formula  symmetry  system  method  result  lab value
TaMo3S8  Imm2, #44  +4.5% (010) biaxial strain  r2SCAN+D3(BJ)  cell volume per atom 19.6 Å³/atom  -
hexagonal zinc telluride  P63mc, #186  -  PBE  cell volume per atom 29.3 Å³/atom  volume = 27.59 Å³/atom (diffraction)
zircon (ZrSiO4)  -  -  PBEsol  mh* (harmonic average over directions) 2.370 m0  -
CuAu-ordered GaInSb2  P-4m2, #115  -  AM05  cell volume per atom 31.7 Å³/atom  -